Ga4PAsSb2 in P3m1
functional: DFT (PBEsol)
elastic constant C44: 28.60 GPa
Poisson's ratio (Hill average): 0.261
Vickers hardness (empirical estimate): 5.172 GPa
longitudinal speed of sound in a polycrystal: 4.500 km/s
transverse speed of sound in a polycrystal: 2.557 km/s
elastic Debye temperature: 289.9 K

TiVO₄ in Cmmm, No. 65, -0.8% equibiaxial strain in (100)
functional: DFT (PBEsol)
longest distance from V to its first shell of neighbours: 1.936 Å
strain normal to the (100) plane: 0.292 %

Cu2CoSnS4 in Fmm2, +3% uniaxial strain along [001], other dimensions held
functional: PBE+U
largest spin moment on one atom: 2.431 μB

cubic GaSb
functional: DFT (PBEsol)
remark: without LO-TO splitting
top optical phonon: 219 cm-1
experiment: highest zone-centre phonon = 225.6 cm⁻¹ (zinc blende, Raman scattering)

ZnSnO₂ in P4mm, No. 99
functional: PBE+D3(BJ)
lattice constant a: 3.872 Å
lattice constant c: 4.452 Å
density: 5.374 g/cm³
mean distance to the nearest neighbour: 2.069 Å
shortest distance from O to its first shell of neighbours: 2.017 Å
longest distance from O to its first shell of neighbours: 2.228 Å

Sn4SSe7 in Pm
functional: r²SCAN+rVV10
density of states within about 0.4 eV of the Fermi level: 0.208 states/eV per atom

Sc₂TiSiO₇ in Cm, No. 8, -2.4% equibiaxial strain in (001)
functional: PET-MAD-S 1.6 (machine-learned potential)
volume: 12.0 Å³/atom

Pb₃CdS₄ in R-3m, No. 166
functional: HSEsol
calculated smallest direct gap: 1.001 eV

AlB3N4 in R3m
functional: rVV10
lattice constant a: 2.653 Å
lattice constant c: 39.02 Å
density: 2.417 g/cm³
mean distance to the nearest neighbour: 1.564 Å
shortest distance from B to its first shell of neighbours: 1.532 Å
longest distance from B to its first shell of neighbours: 1.532 Å

RhPt₂Pd₂Au₃ in P2/m, No. 10, -2% equibiaxial strain in (001)
functional: DFT-LDA
remark: doubtful
net moment: 0.00 μB/atom

ordered Rb₀.₅Li₀.₅BaCl₃ in P4/mmm, No. 123, at p = 3 GPa
functional: HSE06 hybrid DFT
calculated band gap: 5.05 eV

ordered WSe₀.₅Te₁.₅ in P-6m2, No. 187, P3m1-type order, 15% pairs of dissimilar atoms
functional: DFT-LDA
remark: doubtful: it includes the strain energy of another functional's geometry
energy of formation: -0.16 eV/atom

Li2HfWO6 in R3, -4.5% uniaxial strain along [0001]
functional: DFT (PBE)
lattice constant a: 5.282 Å
lattice constant c: 13.31 Å
density: 7.312 g/cm³
mean distance to the nearest neighbour: 1.961 Å
shortest distance from Li to its first shell of neighbours: 2.012 Å
longest distance from Li to its first shell of neighbours: 2.252 Å

Al₃B₅N₈ in C2, No. 5, +3% biaxial (100) strain at constant perpendicular cell length
functional: rev-vdW-DF2
mean distance to the nearest neighbour: 1.572 Å
shortest distance from B to its first shell of neighbours: 1.473 Å
longest distance from B to its first shell of neighbours: 1.618 Å

ordered Ge₀.₁Si₀.₉ in I-4, No. 82
functional: DFT (PBE)
bulk modulus: 86 GPa

FeSi-type RuSi, +3% biaxial (001) strain at constant perpendicular cell length
functional: DFT (PBEsol)
energy relative to the unstrained cell: 32.77 meV/atom
mean in-plane stress, positive in tension: 12.69 GPa